compound; symmetry; case; method; remark; result; experiment
La2Si3N4O3; P-421m; -; DFT-PBEsol; -; cell volume per atom 12.8 A^3/atom; -
1T-HfSe2; P-3m1; sheet, 4 layers; r²SCAN+rVV10; -; theoretical Eg (direct) 1.705 eV; bulk HfSe2 (1T, P-3m1): smallest direct gap 2.02 eV (reflectivity)
(001) W2MoSi6 surface; C222; 13.2 Å slab; DFT-PBE; doubtful: it includes the strain energy of another functional's geometry; surface energy σ 1.98 J/m2; -
WMoO6; Pmc21; sheet, 1 layer; rev-vdW-DF2; doubtful; ionization potential (IP) 9.00 eV; -
Al2CS; P3m1; -; MACE-MPA-0+D3(BJ) (machine-learned potential); -; lowest optical phonon frequency at Γ (imaginary shown as negative) 151.7 cm-1; -
Cu3SbSe4; I-42m; -; DFT-r2SCAN; -; E_f -0.23 eV atom⁻¹; formation enthalpy -178 kJ/mol (at 298 K, by electromotive force measurements)
palladium diarsenide; -; (001)-oriented slab, around 9 angstroms thick, outermost arsenic swapped out for antimony; DFT-PBEsol; -; WF 4.66 eV; -
(11-20) Ga4AlP2As3 surface; R3m; 3.9 Å slab; optB88-vdW; doubtful: it includes the strain energy of another functional's geometry; surface energy σ 0.66 J/m2; -
LaYO3; P3m1; (11-20) surface, 7.6 Å film; DFT-PBE; -; electron affinity 1.33 eV; -
(001) CoAl5 surface; P2/m; 6.5 Å slab; DFT-PBE; -; WF 4.13 eV; -
(0001) δ-Ni2Al3 surface; P-3m1; 14.8 Å slab; DFT-PBE; -; "average nearest-neighbor distance 2.440 Å; film thickness t from the outermost nuclear positions 13.19 Å; separation of the closest pair of atoms 2.432 Å"; -
(010) TiGeO4 surface; Cmmm; 12.9 Å slab; PW91; -; ionization potential (IP) 7.78 eV; -